First-principles data

SevenNet-l3i5 (machine-learned potential) gives C1 Hf1 N2 Ti2 in I4/mmm an average volume per atom of 10.7 Å3/atom.
Experimentally, unstrained TiS2 (C2/m) has a volume of 39.12 Å³/atom (diffraction). PBE predicts that cubic TiS2 in Fd-3m (+0.75% (001) biaxial strain) has an average volume per atom of 19.9 Å3/atom.
r2SCAN predicts that Hf3Nb2C5 in R-3m (at 2.5 GPa) has an a of 3.221 Å, a unit cell dimension c of 39.52 Å, a ρ of 10.96 g/cm³, an average nearest-neighbour interatomic distance of 2.270 Å, a shortest C–X distance (X in the first shell) of 2.254 Å and a maximum distance from C to its first-shell neighbors of 2.300 Å.
PBE gives A15 V3Ga in Pm-3n (+2% (001) biaxial strain) a magnetic moment of 0.00 μB/atom.
PBE gives Cu1 K1 Mo1 N2 in P-4m2 (-0.5% [100] uniaxial strain) a DOS near EF (about ±0.2 eV) of 0.579 states/eV per atom, an elastic strain energy of 0.238 meV/atom and a uniaxial stress (+ tensile, − compressive) of -0.687 GPa.
r2SCAN predicts that Si2 V2 Zr1 in I4/mmm has an average volume per atom of 15.2 Å3/atom.
PBE gives Be1 Se1 Te1 Zn1 in P3m1 a K0 of 56 GPa.
HSEsol predicts that ordered Hf0.25Zr0.75Se2 in P-3m1 (+1% (0001) biaxial strain) has a calculated band gap Eg of 0.64 eV.